Simulation summary

1T-VSe2 was studied in rev-vdW-DF2, where its single-crystal elastic constant C33 equals 42.4 GPa, its single-crystal elastic constant C44 equals 17.1 GPa and its single-crystal elastic constant C66 equals 53.6 GPa. Within r2SCANh, Si is found to have a single-crystal elastic constant C33 of 171 GPa, a single-crystal elastic constant C44 of 83.4 GPa and a single-crystal elastic constant C66 of 83.4 GPa. Experimentally, Si (Fd-3m) has a C33 of 166.1 GPa (single crystal, sample axes, axes 1 and 2 not cube axes, laser ultrasonics group velocity) and a C44 of 79.62 GPa (diamond, 298 K, p-type, 410 ohm cm, ultrasound). PrRu4P12 (Im-3) was studied in rVV10, where its single-crystal elastic constant C33 equals 274 GPa, its single-crystal elastic constant C44 equals 98.1 GPa and its single-crystal elastic constant C66 equals 98.1 GPa. chalcopyrite ZnSnAs2 (I-42d) was studied in vdW-DF2, where its single-crystal elastic constant C33 equals 64.7 GPa, its single-crystal elastic constant C44 equals 32.6 GPa and its single-crystal elastic constant C66 equals 32.6 GPa. beta-Ga2O3 was studied in B3LYP, where its single-crystal elastic constant C33 equals 346 GPa, its single-crystal elastic constant C44 equals 41.4 GPa and its single-crystal elastic constant C66 equals 98.9 GPa. NaCl-type CsH was studied in MS2, where its single-crystal elastic constant C33 equals 23.3 GPa, its single-crystal elastic constant C44 equals 5.3 GPa and its single-crystal elastic constant C66 equals 5.3 GPa. Within vdW-DF3-opt2, MnP-type NiSi (Pnma) is found to have a single-crystal elastic constant C33 of 239 GPa, a single-crystal elastic constant C44 of 108 GPa and a single-crystal elastic constant C66 of 130 GPa. Within HSE06, Bi2Ga4O9 (Pbam) is found to have a single-crystal elastic constant C33 of 220 GPa, a single-crystal elastic constant C44 of 68.5 GPa and a single-crystal elastic constant C66 of 77.0 GPa. Within LDA, cubic BaSnO3 (Pm-3m) is found to have a single-crystal elastic constant C33 of 312 GPa, a single-crystal elastic constant C44 of 100 GPa and a single-crystal elastic constant C66 of 100 GPa. Within PBEsol, Ti2AlN (P6_3/mmc) is found to have a single-crystal elastic constant C33 of 302 GPa, a single-crystal elastic constant C44 of 134 GPa and a single-crystal elastic constant C66 of 128 GPa. fluorite ThO2 was studied in optB86b-vdW, where its single-crystal elastic constant C33 equals 360 GPa, its single-crystal elastic constant C44 equals 75.7 GPa and its single-crystal elastic constant C66 equals 75.7 GPa. Measurements on it find a C44 of 79.48 GPa (fluorite, single crystal, 300 K, time-domain Brillouin scattering). Ti2InC (P63/mmc) was studied in LAK, where its single-crystal elastic constant C33 equals 258 GPa, its single-crystal elastic constant C44 equals 90.7 GPa and its single-crystal elastic constant C66 equals 118 GPa. Within rVV10, MnB4 (P2_1/c) is found to have a single-crystal elastic constant C33 of 525 GPa, a single-crystal elastic constant C44 of 233 GPa and a single-crystal elastic constant C66 of 228 GPa. orthorhombic CsPbBr3 was studied in PBE+D3, where its single-crystal elastic constant C33 equals 19.0 GPa, its single-crystal elastic constant C44 equals 5.4 GPa and its single-crystal elastic constant C66 equals 6.5 GPa. rock-salt LiH was studied in PBEsol, where its single-crystal elastic constant C33 equals 90.4 GPa, its single-crystal elastic constant C44 equals 48.4 GPa and its single-crystal elastic constant C66 equals 48.4 GPa. When LiH (Fm-3m) is measured, the C44 is 45.01 GPa (single crystal, 298 K, natural Li isotopes, adiabatic). Within optB86b-vdW, fluorite CdF2 (Fm-3m) is found to have a single-crystal elastic constant C33 of 177 GPa, a single-crystal elastic constant C44 of 20.0 GPa and a single-crystal elastic constant C66 of 20.0 GPa. As measured, it has a C44 of 21.7 GPa (fluorite, single crystal, 300 K, ultrasonic). Within vdW-DF-cx, zinc-blende ZnSe (F-43m) is found to have a single-crystal elastic constant C33 of 84.4 GPa, a single-crystal elastic constant C44 of 38.0 GPa and a single-crystal elastic constant C66 of 38.0 GPa. In the lab, it shows a C44 of 39.84 GPa (zinc blende). dhcp La was studied in rVV10, where its single-crystal elastic constant C33 equals 55.9 GPa, its single-crystal elastic constant C44 equals 14.4 GPa and its single-crystal elastic constant C66 equals 15.2 GPa. perovskite EuMnO3 was studied in r2SCAN0, where its single-crystal elastic constant C33 equals 280 GPa, its single-crystal elastic constant C44 equals 106 GPa and its single-crystal elastic constant C66 equals 99.2 GPa. Within revTPSS, rhombohedral PrAlO3 is found to have a single-crystal elastic constant C33 of 412 GPa, a single-crystal elastic constant C44 of 125 GPa and a single-crystal elastic constant C66 of 112 GPa. NaBrO3 (P2_13) was studied in rev-vdW-DF2, where its single-crystal elastic constant C33 equals 61.4 GPa, its single-crystal elastic constant C44 equals 16.9 GPa and its single-crystal elastic constant C66 equals 16.9 GPa. Experiment gives it a C44 of 15 GPa (cubic, single crystal, 298 K). TiBe12 (I4/mmm) was studied in r2SCAN, where its single-crystal elastic constant C33 equals 308 GPa, its single-crystal elastic constant C44 equals 138 GPa and its single-crystal elastic constant C66 equals 123 GPa. Within optB86b-vdW, Mn3Al2Si3O12 (Ia-3d) is found to have a single-crystal elastic constant C33 of 286 GPa, a single-crystal elastic constant C44 of 81.8 GPa and a single-crystal elastic constant C66 of 81.8 GPa. In the lab, it shows a C44 of 95.2 GPa (spessartite, garnet, single crystal, 298 K, 95 mol% spessartite). Within PBEsol, orthorhombic OsB2 is found to have a single-crystal elastic constant C33 of 803 GPa, a single-crystal elastic constant C44 of 206 GPa and a single-crystal elastic constant C66 of 199 GPa. Within r2SCAN0, rhombohedral Bi2Se3 is found to have a single-crystal elastic constant C33 of 23.1 GPa, a single-crystal elastic constant C44 of 7.9 GPa and a single-crystal elastic constant C66 of 29.4 GPa. Within r2SCAN+D3, Mo2BC (Cmcm) is found to have a single-crystal elastic constant C33 of 603 GPa, a single-crystal elastic constant C44 of 184 GPa and a single-crystal elastic constant C66 of 189 GPa. Within r2SCAN, PbAlO(BO3) (Pnma) is found to have a single-crystal elastic constant C33 of 151 GPa, a single-crystal elastic constant C44 of 92.2 GPa and a single-crystal elastic constant C66 of 61.6 GPa. GdPdBi (F-43m) was studied in B3LYP, where its single-crystal elastic constant C33 equals 117 GPa, its single-crystal elastic constant C44 equals 36.7 GPa and its single-crystal elastic constant C66 equals 36.7 GPa. Bi4Si3O12 (I-43d) was studied in PBE0, where its single-crystal elastic constant C33 equals 131 GPa, its single-crystal elastic constant C44 equals 53.1 GPa and its single-crystal elastic constant C66 equals 53.1 GPa. Within revPBE+D3, monazite-type CePO4 is found to have a single-crystal elastic constant C33 of 172 GPa, a single-crystal elastic constant C44 of 48.7 GPa and a single-crystal elastic constant C66 of 43.0 GPa. Within HSE06+D3, La2Zr2O7 (Fd-3m) is found to have a single-crystal elastic constant C33 of 298 GPa, a single-crystal elastic constant C44 of 100 GPa and a single-crystal elastic constant C66 of 100 GPa. perovskite KNiF3 (Pm-3m) was studied in revPBE, where its single-crystal elastic constant C33 equals 116 GPa, its single-crystal elastic constant C44 equals 32.5 GPa and its single-crystal elastic constant C66 equals 32.5 GPa.